Q: What does optB86b-vdW give for a nanosheet of InGa$_2$Al$_3$Te$_6$ (indium gallium aluminum telluride) (remark: doubtful)?
A: The ionization energy is 5.29 eV.

Task: estimate the PBE+D3(BJ) result for a (0 1 0)-oriented surface of Rh2O3(II)-type Al$_2$O$_3$ (4.8-Å-thick slab).
Answer: ionization energy 6.20 eV

Task: estimate the DFT-LDA result for a sheet of MgH4ZnO4 (space group P2/m) (2 layers).
Answer: ionization energy 3.85 eV

Q: What does HSE06@PBE give for a (0001)-oriented surface of β-Ge$_3$N$_4$ (4.6-Å-thick slab)?
A: The ionization energy is 6.91 eV.

Task: estimate the PBE+D3(BJ) result for a nanosheet of 1T-SnSSe (2 monolayers) (remark: doubtful).
Answer: ionization energy 6.34 eV

Task: estimate the DFT (PBE) result for a (11-20)-oriented surface of ordered Cd$_{0.4}$Hg$_{0.4}$Zn$_{0.2}$Te (space group No. 160) (9.3-Å-thick slab).
Answer: ionization energy 5.16 eV

Q: What does DFT (PBE) give for a (1 0 0)-oriented surface of ordered In$_{0.2}$Ga$_{0.4}$Al$_{0.4}$Sb (space group No. 44) (6.7-Å-thick slab)?
A: The ionization energy is 4.76 eV.

Task: estimate the rSCAN result for a (1 0 0)-oriented surface of Sc$_5$InN$_6$ (scandium indium nitride) (space group No. 12) (6.8-Å-thick slab).
Answer: ionization energy 3.95 eV

Task: estimate the vdW-DF-cx result for a sheet of BiSbSe2Te (space group C2/m) (2 layers).
Answer: ionization energy 5.40 eV

Task: estimate the DFT (PBEsol) result for the (110) surface of ZnTe (space group F-43m) (8.7 Å film).
Answer: ionization energy 5.28 eV
Experiment gives it an ionisation energy of 5.76 eV ((110) face).

Q: What does r2SCAN meta-GGA give for a (10-11)-oriented surface of hexagonal-diamond Ge (d$_{slab}$ = 10.7 Å, hydrogen termination)?
A: The ionization energy is 4.53 eV.

Task: estimate the HSE06@PBE result for a (1 0 0)-oriented surface of CaLi$_2$GeO$_4$ (space group No. 121) (12.8-Å-thick slab).
Answer: ionization energy 8.39 eV

Task: estimate the HSE06@PBE result for a (11-20)-oriented surface of ordered Ga$_{0.5}$Al$_{0.5}$P (space group No. 160) (7.8-Å-thick slab).
Answer: ionization energy 6.02 eV

Q: What does DFT (PBEsol) give for a (1 0 1)-oriented surface of Hf$_2$N$_2$O (space group No. 139) (7.4-Å-thick slab)?
A: The ionization energy is 5.06 eV.

Task: estimate the DFT (PBEsol) result for a (0 1 0)-oriented surface of brannerite-type Ti$_2$ThO$_6$ (7.6-Å-thick slab).
Answer: ionization energy 6.43 eV

Q: What does DFT (PBEsol) give for a (010) film of Si2N2O (about 8 Å thick, with As for the outermost N)?
A: The ionization energy is 4.91 eV.

Q: What does PBE0@PBE give for a (11-20)-oriented surface of ordered PbS$_{0.5}$Se$_{0.5}$ (space group No. 166) (8.5-Å-thick slab)?
A: The ionization energy is 5.35 eV.

Task: estimate the vdW-DF2 result for a nanosheet of ordered W$_{0.5}$Mo$_{0.5}$STe (space group No. 8) (1-layer-thick film) (remark: doubtful).
Answer: ionization energy 4.54 eV

Q: What does PBE0@PBE give for a nanosheet of In$_5$GaSe$_6$ (indium gallium selenide) (remark: doubtful)?
A: The ionization energy is 6.82 eV.

Task: estimate the DFT-LDA result for a (110)-oriented film of SrTe (strontium telluride) (around 9 angstroms thick, outermost strontium swapped out for lead).
Answer: ionization energy 5.29 eV

Task: estimate the DFT (PBEsol) result for a (10-10)-oriented surface of 6H-ZnS (10.9-Å-thick slab).
Answer: ionization energy 5.14 eV
As measured, ZnS (phase not stated) has an ionisation energy of 7.5 eV.

Q: What does HSE06 hybrid DFT give for the (11-20) surface of Pb4SnTe5 (space group R-3m) (9.1 Å film)?
A: The ionization energy is 4.96 eV.

Task: estimate the PBE+D3(BJ) result for a (1 1 0)-oriented surface of thortveitite-type In$_2$Si$_2$O$_7$ (10.4-Å-thick slab).
Answer: ionization energy 7.40 eV

Q: What does DFT (PBE) give for a (1 0 0)-oriented surface of rutile TiO$_2$ (space group No. 136) (6.9-Å-thick slab)?
A: The ionization energy is 7.79 eV.
Measurements on TiO2 (P42/mnm) find an ionisation energy of 7.36 eV (single crystal, (001) face, photoelectron spectroscopy).

Task: estimate the PBE+D3(BJ) result for a nanosheet of ordered GaSe$_{0.5}$S$_{0.5}$ (space group No. 164) (3 monolayers) (remark: doubtful).
Answer: ionization energy 5.72 eV

Q: What does HSE06 hybrid DFT give for a nanosheet of ZrSe$_2$ (zirconium selenide)?
A: The ionization energy is 6.01 eV.

Q: What does r2SCAN meta-GGA give for a nanosheet of BiSbSeTe$_2$?
A: The ionization energy is 5.34 eV.

Task: estimate the vdW-DF result for a (11-20)-oriented surface of SiC (space group No. 187) (10.8-Å-thick slab).
Answer: ionization energy 5.13 eV
As measured, SiC (cubic, F-43m) has an ionisation energy of 7 eV (photoemission threshold).

Task: estimate the HSE06@PBE result for a (0001)-oriented surface of SnO$_2$ (tin oxide) (space group No. 154) (10.6-Å-thick slab).
Answer: ionization energy 8.86 eV
Experimentally, SnO2 (P42/mnm) has an ionisation energy of 7.9 eV (valence band maximum relative to vacuum).

Q: What does HSE06@PBE give for the (010) surface of Al2AsP (space group Pmc21) (13.6 Å film)?
A: The ionization energy is 5.77 eV.

Task: estimate the HSE06@PBE result for a nanosheet of ordered AsSbSe$_{0.5}$Te$_{2.5}$ (remark: doubtful).
Answer: ionization energy 4.81 eV

Task: estimate the LAK result for a (0 1 0)-oriented surface of ordered Sn$_{0.5}$Ge$_{0.5}$Te (space group No. 8) (6.4-Å-thick slab).
Answer: ionization energy 4.44 eV